Simulation summary

Compound	Symmetry	Case	expt.	Functional	Remark	Result
CuInSe$_2$	I4$_1$/amd	-	CuInSe2 (I-42d): formation enthalpy -200 kJ/mol	PET-OMAD-S (machine-learned potential)	-	formation enthalpy -0.24 eV per atom
AlSe	-	freestanding sheet, uniaxial Δa/a$_0$ = +0.75%, with a the shortest lattice vector	-	PBEsol	-	orientationally averaged effective hole mass (harmonic average) 0.758 mₑ; strain energy E$_s$ 0.248 meV atom⁻¹; uniaxial membrane stress (negative in compression) 0.315 N/m
KLuTi$_2$O$_6$	Amm2	-	-	PBE	-	electron effective mass m* 1.89 mₑ
SiO$_2$	I4$_1$/amd	-	SiO2 (P42/mnm): optical gap 8.75 eV (single crystal, 290 K, optical absorption threshold)	LDA	-	calculated lowest direct bandgap 6.759 eV
ZrTi2MoSi8	C222	-	-	RPBE	-	N(E) within ~0.4 eV of E$_F$ 0.347 states/eV per atom
CdInAlO$_4$	Imma	(001) biaxial strain, ε = +2.4%	-	PET-OMat-S (machine-learned potential)	-	V/N 12.8 Å³/atom
TaNbS$_5$	Pmn2$_1$	-	-	MACE-MPA-0+D3(BJ) (machine-learned potential)	doubtful: it relaxed to a cell whose proportions differ from the given one's by over 8%	Voigt–Reuss–Hill shear modulus 7.64 GPa; VRH-averaged elastic modulus E 20.70 GPa
CoPtFe$_2$	Pmmm	-	-	SevenNet-0 (machine-learned potential)	-	lowest zone-center optical phonon frequency (negative if imaginary) 98.02 cm-1
AgAu$_2$	Immm	(001) biaxial strain, ε = -1.5%	-	PBEsol	-	V/N 16.7 Å³/atom
Nb5Sn3	I4/mcm	-	-	PET-OMAD-S (machine-learned potential)	-	lowest zone-center optical phonon frequency (negative if imaginary) 82.51 cm-1
ordered PtS$_{0.5}$Se$_{1.5}$	P$\bar{3}$m1	P$\bar{3}$m1 ordering, 12% unlike pairs	-	LDA	doubtful: it includes the strain energy of another functional's geometry	ΔE relative to the P$\bar{3}$m1 ordered structure (25% unlike pairs) -1.908 meV atom⁻¹
ordered BaZr$_{0.5}$Ti$_{0.5}$O$_3$	P4/mmm	-	-	rigid-ion Morse (force field)	-	V/N 13.8 Å³/atom
SrCr$_2$As$_2$	I4/mmm	uniaxial strain ε = +3.6% along [001]	-	r2SCAN	doubtful: it relaxed to a cell whose proportions differ from the given one's by over 8%	V/N 21.0 Å³/atom
CaLuScTe$_2$Se$_2$	P2/m	-	-	PET-OMat-S (machine-learned potential)	-	lowest zone-center optical phonon frequency (negative if imaginary) 60.66 cm-1
ordered Ge$_{0.125}$Si$_{0.875}$	Cm	2 GPa	-	HSE06	-	calculated lowest direct bandgap 1.522 eV
ZrV$_2$N$_3$	P$\bar{3}$m1	-	-	optB88-vdW	-	V/N 9.9 Å³/atom
ordered Cd$_{0.2}$Mg$_{0.8}$O	Cm	-	-	PBEsol	-	electron effective mass m* 0.31 mₑ
AgCu$_3$O$_2$	R$\bar{3}$m	-	-	PBEsol	-	lattice parameter along the a axis 5.604 Å; theoretical density 6.642 g cm⁻³; mean nearest-neighbour distance 1.887 Å; shortest bond length from Ag to its first coordination sphere 2.192 Å; longest Ag–neighbour distance in the first coordination sphere 2.192 Å
Ti$_3$TaCo$_8$	R3m	-	-	MS2	-	N(E) within ~0.4 eV of E$_F$ 0.862 states/eV per atom; spin polarization near the Fermi level -14.13 %
Cr$_3$Ni$_9$Ga$_4$	Pm$\bar{3}$m	-	-	PBE	-	magnetization M 0.71 μB per atom
anatase HfO$_2$	I4$_1$/amd	-	HfO2 (monoclinic, P21/c): smallest direct gap 5.61 eV (powder, 300 K, diffuse reflectance)	LDA (VWN)	-	calculated lowest direct bandgap 4.544 eV
Ga4AlBSb6	Cm	-	-	PBEsol	-	V/N 26.7 Å³/atom
FeCoPt$_2$	Cmmm	-	-	PET-OMat-S (machine-learned potential)	-	formation enthalpy -0.18 eV per atom
LiBiO$_3$	R$\bar{3}$c	-	-	PBEsol	-	V/N 11.9 Å³/atom